DFT results

Crystal & Symmetry & System & observed & Theory & Remark & Result \\
\hline
Au1 In3 Li2 Pt2 Zr3 & No. 119 & - & - & HSEsol & - & calculated E$_g$ 1.13 eV \\
Ca1 Li2 O2 & No. 164 & - & - & r2SCAN & - & bulk elastic modulus 99 GPa \\
Ti3Ni20B6 & Fm-3m & - & - & r2SCAN & - & bulk elastic modulus 247 GPa \\
Y$_2$Zr$_2$O$_7$ pyrochlore & - & - & - & G0W0 from r²SCAN (with r²SCAN's spin-orbit coupling added) & - & calculated direct bandgap E$_g$,dir (G0W0 with SOC) 4.96 eV; calculated ΔE$_g$ (direct minus fundamental, SOC-corrected G0W0) 0.02 eV \\
(210) Hf1 K2 O6 Re1 surface & No. 225 & - & - & r²SCAN+rVV10 & - & WF 3.21 eV \\
spinel ZnGa2O4 & Fd-3m & temperature: 300 & thermal conductivity 22.1 W/(m K) (single crystal, 295 K, laser flash diffusivity) & Boltzmann equation in the hybrid HSE06 & - & HSE06-BTE ⟨κ$_l$⟩ at room temperature 23.33 W/m·K; smallest principal value of the HSE06 BTE lattice thermal conductivity tensor at room temperature 23.33 W/m·K; lattice thermal conductivity anisotropy ratio κ$_{max}$/κ$_{min}$ at room temperature (BTE, HSE06) 1.00; mean ratio of phonon linewidth to phonon frequency at room temperature from the Boltzmann equation with HSE06 force constants 1.59 %; relative weight of the Wigner coherence term in κ$_{lat}$ at room temperature (BTE with the HSE06 hybrid functional) 3.15 % \\
BaYHfN3 & C2/c & - & - & HSEsol & - & calculated smallest direct gap 2.47 eV; calculated electronic band gap E$_g$ with SOC included 2.46 eV; crystal density 7.43 g cm⁻³; E$_{hull}$ (compound itself excluded from the hull) 27 meV/atom \\
Cu1 O3 Y1 & No. 62 & temperature: 300 & - & Boltzmann equation in PET-MAD, on a structure that the potential relaxed and DFT didn't & - & average lattice thermal conductivity at room temperature from the Boltzmann transport equation with a machine-learned potential 8.74 W/m·K; κ$_L$ along the highest-κ$_L$ direction (BTE, MLIP, 300 K) 12.81 W/m·K; lattice thermal conductivity along the least conductive direction at room temperature (BTE, machine-learned potential) 5.81 W/m·K; MLIP-based Boltzmann-transport lattice thermal conductivity anisotropy (highest/lowest direction) at room temperature 2.20; MLIP-BTE average κ$_{lat}$ at room temperature with no isotope scattering 8.80 W/m·K; MLIP-predicted mean relative line width of the phonon modes at room temperature from the Peierls-Boltzmann equation 1.18 % \\
Cs1 Ga1 Te2 & No. 15 & - & - & vdW-DF-cx & - & calculated smallest direct gap 1.40 eV \\
O4 V1 W1 & No. 65 & - & - & r²SCAN+U & - & ferromagnetic stabilization energy relative to the lowest competing magnetic order 2 meV per magnetic atom \\
(100) As1 Cu2 Na1 Se4 surface & No. 121 & - & - & r2SCAN & perhaps lowered by a distortion & surface energy σ 0.27 J m-2 \\
N4 Pa3 Sn1 & No. 123 & - & - & r2SCAN & - & magnetization M 0.00 μ_B/atom \\